Computed values

1. delafossite AgAlO₂ in R-3m, No. 166: r2SCAN meta-GGA volume 11.0 Å³ per atom [experiment: AgAlO2 (P63/mmc): volume = 11.09 Å³/atom (diffraction)]
2. BaPb3S4 in Cmmm, +1.6% uniaxial strain along [010]: PET-MAD-S 1.6 (machine-learned potential) volume 28.7 Å³ per atom